DFT results

At the PBEsol level, the titanium tungsten vanadium oxide Ti₂WVO₈ (No. 8) shows a magnetic moment of 0.2 μB per atom. In the lab, AuY (Pm-3m) shows a = 3.559 Å (CsCl type, 298 K). At the PBE level, B2 AuY shows a lattice constant a of 3.604 Å, a density of 10.14 g/cm³, a mean distance to the nearest neighbour of 3.121 Å and a mean distance from Au to its 8 nearest neighbours of 3.121 Å. Measurements on TiB2 (P6/mmm) find a volume of 8.55 Å³/atom (diffraction). According to PET-OMAD-S (machine-learned potential), AlB2-type TiB₂ (No. 191) has a volume of 8 Å³ per atom. According to PBEsol, a neutral Mn vacancy in AuMn (Pm-3m) (32-atom cell, Mn-rich) has a formation energy of 0.8 eV. Experimentally, Ca3NSb (Pm-3m) has a volume of 22.87 Å³/atom (diffraction). According to PBE, Ca₃NSb (No. 221) has a volume of 23 Å³ per atom. According to HSE06@PBE, the (11-20) facet of lanthanum yttrium oxide LaYO₃ (No. 156) (7.6-Å-thick slab) has an ionization energy of 5.4 eV. At the PBE level, ordered Ge₀.₅Si₀.₅O₂ (001) (No. 4) (21.4-Å-thick slab) shows a surface energy of 1.5 J/m². According to WC, TiCd intermetallic (No. 129) has a density of states within about 0.2 eV of the Fermi level of 0.610 states/eV per atom and a mean Fermi velocity of 3.577 10⁵ m/s. According to PBE, Ta₂Si₃C₅ (No. 8) (remark: doubtful) has a density of states within about 0.4 eV of the Fermi level of 0.222 states/eV per atom. At the revTPSS level, tetragonal γ-AlLiO₂ (001) (11.0-Å-thick slab) shows an electron affinity of 2.3 eV. According to PBEsol, the (001) surface of W2Ni (I4/mmm) (8.3 Å film) has a calculated band gap of 0.0 eV. According to WC, the (001) facet of Fe₂Pt₃Ni intermetallic (No. 10) (19.8-Å-thick slab) (remark: doubtful: it includes the strain energy of another functional's geometry) has a surface energy of 2.1 J/m². According to PET-OMat-S+D3(BJ) (machine-learned potential), the (11-20) surface of GaAlP2 (R3m) (5.8 Å film) has a surface energy of 1.1 J/m². At the LDA (VWN) level, InGaS2 (R3m) shows a hole mass (harmonic mean over directions) of 0.238 m_e. At the SCAN level, neutral interstitial Li (Liᵢ) in lithium lead oxide Li₈PbO₆ (No. 148) (periodic cell with 30 atoms) shows a net spin moment of the cell of 0.999 μB and a largest spin moment on one atom of 0.216 μB. According to PBE, the (001) facet of titanium molybdenum silicide TiMo₂Si₆ (No. 21) (6.5-Å-thick slab) has a work function of 4.1 eV. In experiments on GaS (P63/mmc), the formation enthalpy is -50 kcal/mol (298 K). At the SevenNet-l3i5+D3(BJ) (machine-learned potential) level, hexagonal GaS shows a formation energy of -0.7 eV per atom. At the PBEsol level, a neutral O vacancy (next to 1 Cd, 1 Sn and 2 Zn) in CdZn3Sn2O8 (Imm2) (28-atom cell) shows a mean outward shift of the defect site's first shell of neighbours of -0.084 Å and a largest shift of a host atom of 0.377 Å. According to RPBE, the (001) facet of niobium sulfide NbS₂ (No. 141) (7.2-Å-thick slab) has a work function of 4.9 eV. At the r2SCAN+D3(BJ)-ATM level, neutral interstitial Ti (Tiᵢ) in Mo₃Ti₃C₂P₄ (No. 164) (48-site supercell, all Δμ = 0 relative to the elemental phases) shows a formation energy of 3.3 eV. At the PBE level, the lithium tantalum niobium oxide Li₂TaNbO₆ (No. 146) shows a lattice constant a of 5.250 Å and a lattice constant c of 14.45 Å. According to PBEsol, the (100) facet of TiMo intermetallic (No. 65) (6.3-Å-thick slab) has a mean distance to the nearest neighbour of 2.553 Å, a distance between the film's outermost nuclei of 4.612 Å and a shortest distance between two atoms of 2.552 Å. At the optB88-vdW level, a neutral Ge vacancy defect (Vac_Ge) in lanthanum indium tin germanide La₄InSnGe₄ (No. 83) (periodic cell with 30 atoms) shows a density of states within about 0.4 eV of the Fermi level of 0.485 states/eV per atom. According to HSE06@PBE, Li6O2ClBr (P4/mmm) has a calculated widest gap near the Fermi level of 6.209 eV and a calculated gap between filled and empty levels of 6.209 eV. At the PBE+D3(BJ) level, SnHfSe₂Te₂ (No. 6) shows a volume of 28 Å³ per atom. At the LDA level, a 2D sheet of tungsten molybdenum sulfide W₂MoS₆ shows an electron affinity of 4.1 eV. At the PBEsol level, ordered InP₀.₆As₀.₄ (No. 160) shows a shear modulus (Hill average) of 29.78 GPa, a Young's modulus (Hill average) of 76.92 GPa, an elastic constant C11 of 107.7 GPa, an elastic constant C12 of 41.85 GPa, an elastic constant C13 of 34.81 GPa and an elastic constant C33 of 115.2 GPa. According to WC, the (0001) facet of CoIr₂ intermetallic (No. 164) (19.1-Å-thick slab) has a magnetic moment of 0.5 μB per atom. According to BLYP, SnGeSi₂O₈ (No. 1) has a volume of 16 Å³ per atom. At the PBE level, CoPtNi intermetallic (No. 44) (remark: doubtful: it includes the strain energy of another functional's geometry) shows a formation energy of -0.1 eV per atom. According to AM05, ordered Cd₀.₅Zn₀.₅Se (11-20) (No. 160) (10.3-Å-thick slab) has an electron affinity of 4.0 eV. According to PBEsol, SrCaMg4 (P63mc) has a volume of 29 Å³ per atom.